Calculated properties

1. MgZnO2 (R-3m): LDA (remark: doubtful: it includes the strain energy of another functional's geometry) energy relative to the P-3m1 order -2.268 meV/atom
2. YSc2N3 (P21/m): r2SCAN formation energy -2.10 eV per atom
3. SnGe2 (P-3m1): LDA (remark: doubtful) density of states within about 0.2 eV of the Fermi level 0.036 states/eV per atom
4. NaLaSn2O6 (Fm-3m), P = 5 GPa: HSE06@PBE computed band gap 3.86 eV
5. Ge2SbSe2I3 (Cmcm): HSE06@PBE computed band gap 1.04 eV
6. ordered Hf0.25Zr0.75O2 (Pmm2), ε_biax = +1.6% in the (100) plane: r2SCAN hole mass (harmonic mean over directions) 1.299 m_e, energy relative to the unstrained cell 4.583 meV/atom, mean in-plane stress, positive in tension 4.206 GPa
7. La2ZnZrO6 (R-3): PBEsol density 6.725 g/cm³, mean distance to the nearest neighbour 2.131 Å, lattice constant a 5.761 Å, lattice constant c 13.67 Å, mean distance from the Zr site to its 6 nearest neighbours 2.076 Å
8. SrZrO3 (P4mm): LDA computed smallest direct gap 3.600 eV
9. ordered Ge0.25Si0.75 (R3m), ε_biax = +4.5% in the (0001) plane: PET-MAD-S 1.6 (machine-learned potential) (remark: without LO-TO splitting) highest zone-center phonon 477 cm⁻¹; vs observed: Ge0.25Si0.75 (diamond-type random alloy, Fd-3m): highest zone-centre phonon 502 cm⁻¹ (film, 300 K, Raman scattering)
10. GaB5N6 (P-62m), ε_biax = -1.6% in the (11-20) plane: HSE06@PBE computed smallest direct gap 5.277 eV
11. Ge3Si7 (Cm): SevenNet-0 (machine-learned potential) elastic Debye temperature 409.1 K
12. ordered In0.5Al0.5N (P3m1), ε_biax = +0.5% in the (0001) plane: MACE-MPA-0 (machine-learned potential) volume 13.3 Å³ per atom